DFT results

Cr2S3 (R-3); DFT (PBEsol); crystal density 4.227 g cm⁻³; mean nearest-neighbour distance 2.341 angstrom; length of lattice vector a 5.787 angstrom; cell length c 16.27 angstrom; average distance from the S site to its 4 nearest neighbors 2.354 angstrom [observed: density 3.77 g/cm³ (rhombohedral), a = 5.94, c = 16.67 Å]
TaTi2Co8Ni (Pmm2); DFT (PBE); crystal density 9.425 g cm⁻³; mean nearest-neighbour distance 2.542 angstrom; length of lattice vector a 3.614 angstrom; unit-cell edge length b 3.633 angstrom; cell length c 10.82 angstrom; average distance from the Ti site to its 12 nearest neighbors 2.550 angstrom
CdCuF3 (P2/m); DFT (PBE); crystal density 4.450 g cm⁻³; mean nearest-neighbour distance 1.976 angstrom; length of lattice vector a 4.281 angstrom; unit-cell edge length b 3.595 angstrom; cell length c 5.851 angstrom; β (conventional cell) 105.1 °
LuGaGe (P-6m2); DFT (PBE); crystal density 8.756 g cm⁻³; mean nearest-neighbour distance 2.674 angstrom; length of lattice vector a 4.246 angstrom; cell length c 3.854 angstrom; average distance from the Lu site to its 12 nearest neighbors 3.118 angstrom
CdCu3S2Se2 (P3m1); DFT (PBEsol); crystal density 5.493 g cm⁻³; mean nearest-neighbour distance 2.292 angstrom; length of lattice vector a 3.736 angstrom; cell length c 13.13 angstrom; average distance from the Cu site to its 4 nearest neighbors 2.296 angstrom
Al2GaBNAs3 (Amm2); DFT (PBEsol); crystal density 4.508 g cm⁻³; mean nearest-neighbour distance 2.015 angstrom; length of lattice vector a 3.595 angstrom; unit-cell edge length b 7.340 angstrom; cell length c 10.42 angstrom; mean radius of the first coordination shell around the arsenic site 2.095 angstrom
MgZnGe2O6 (R3); DFT-LDA; crystal density 5.736 g cm⁻³; mean nearest-neighbour distance 1.887 angstrom; length of lattice vector a 4.928 angstrom; cell length c 13.66 angstrom; average distance from the Ge site to its 6 nearest neighbors 1.899 angstrom
PdNiSi4 (R-3m); DFT (PBEsol); crystal density 5.304 g cm⁻³; mean nearest-neighbour distance 2.369 angstrom; length of lattice vector a 3.928 angstrom; cell length c 39.00 angstrom; average distance from the Pd site to its 8 nearest neighbors 2.467 angstrom